DFT results

Calculations on Sc2AlN3 in Immm, #71 with DFT (PBE) yield a volume per atom of 10.6 Å³/atom.
Calculations on ordered Sc0.5Ga0.5N in P4/mmm, #123 with DFT (LDA) yield a volume per atom of 10.2 Å³/atom.
With PET-OMat-S (machine-learned potential), we obtain for NiAs-type IrSn in P63/mmc (+3% uniaxial strain along [1-100]) a volume per atom of 20.1 Å³/atom. When unstrained IrSn (P63/mmc) is measured, the volume is 19.05 Å³/atom (diffraction).
Calculations on In2Ga3AlN6 in P3m1, #156 with GFN1-xTB (tight binding) yield a volume per atom of 14.2 Å³/atom.
Calculations on MoIr3 in Pm-3m, #221 with MS2 yield a volume per atom of 14.2 Å³/atom. When MoIr3 (P63/mmc) is measured, the volume is 14.29 Å³/atom (diffraction).
Calculations on CoNi3Si8 in Cmmm, #65 (+3% isotropic strain within the (001) plane) with DFT (PBE) yield a volume per atom of 13.7 Å³/atom.
With SevenNet-l3i5 (machine-learned potential), we obtain for chalcopyrite copper aluminum disulfide in I-42d, #122 (under uniaxial strain of +1% in the [100] direction) a volume per atom of 18.8 Å³/atom. In experiments on unstrained CuAlS2 (I-42d), the volume is 18.57 Å³/atom (diffraction).
With CHGNet 0.3.0 (machine-learned potential), we obtain for chalcopyrite silver thiogallate in I-42d, #122 a volume per atom of 22.0 Å³/atom. Experimentally, it has a volume of 21.15 Å³/atom (diffraction).